First-principles data

Within BLYP, cubic perovskite CsCdBr<sub>3</sub> (Pm-3m, No. 221) is found to have a Poisson's ratio (Hill) of 0.296, an isotropic aggregate V<sub>P</sub> of 2.814 km/s, a v<sub>t</sub> (polycrystal) of 1.514 km/s and an elastic Debye temperature θ<sub>D</sub> of 149.9 K.
L12 Ni<sub>3</sub>Ge was studied in vdW-DF2, where its Poisson's ratio (Hill) equals 0.311, its isotropic aggregate V<sub>P</sub> equals 5.468 km/s, its v<sub>t</sub> (polycrystal) equals 2.861 km/s and its elastic Debye temperature θ<sub>D</sub> equals 410.9 K.
Measurements on ScN (Fm-3m) find a Debye temperature of 721 K. Within PBEsol, rocksalt ScN (Fm-3m, No. 225) is found to have a Poisson's ratio (Hill) of 0.189, an isotropic aggregate V<sub>P</sub> of 10.02 km/s, a v<sub>t</sub> (polycrystal) of 6.202 km/s and an elastic Debye temperature θ<sub>D</sub> of 912.2 K.
Experimentally, HgTe (F-43m) has a Poisson's ratio of 0.344 (isotropic average of measured elastic constants), a longitudinal speed of sound of 2.76 km/s (298 K) and a Debye temperature of 141.5 K. rocksalt HgTe (Fm-3m, No. 225) (starting from the P3121 structure) was studied in MACE-MPA-0 (machine-learned potential), where its Poisson's ratio (Hill) equals 0.360, its isotropic aggregate V<sub>P</sub> equals 2.623 km/s, its v<sub>t</sub> (polycrystal) equals 1.228 km/s and its elastic Debye temperature θ<sub>D</sub> equals 133.3 K.
Within PBEsol, Cs2SeBr6 (Fm-3m) is found to have a Poisson's ratio (Hill) of 0.259, an isotropic aggregate V<sub>P</sub> of 2.134 km/s, a v<sub>t</sub> (polycrystal) of 1.217 km/s and an elastic Debye temperature θ<sub>D</sub> of 124.5 K.
As measured, Ge (Fd-3m) has a Poisson's ratio of 0.28, a Vickers hardness of 7.5 GPa (single crystal, 300 K), a longitudinal speed of sound of 5400 m/s (low frequency), a transverse speed of sound of 3.18 km/s (298 K, quasi-isotropic) and a Debye temperature of 360 K (diamond, mean value). Within PBEsol, diamond-cubic Ge is found to have a Poisson's ratio (Hill) of 0.218, an empirically predicted hardness H<sub>V</sub> of 7.172 GPa, an isotropic aggregate V<sub>P</sub> of 5.013 km/s, a v<sub>t</sub> (polycrystal) of 3.009 km/s and an elastic Debye temperature θ<sub>D</sub> of 348.5 K.
Within PBE, Rb2WI6 (Fm-3m) is found to have a Poisson's ratio (Hill) of 0.308, an isotropic aggregate V<sub>P</sub> of 1.728 km/s, a v<sub>t</sub> (polycrystal) of 0.909 km/s and an elastic Debye temperature θ<sub>D</sub> of 86.69 K.
Ti4C3N (Pm-3m) was studied in PBEsol, where its Poisson's ratio (Hill) equals 0.200, its isotropic aggregate V<sub>P</sub> equals 10.35 km/s, its v<sub>t</sub> (polycrystal) equals 6.338 km/s and its elastic Debye temperature θ<sub>D</sub> equals 975.6 K.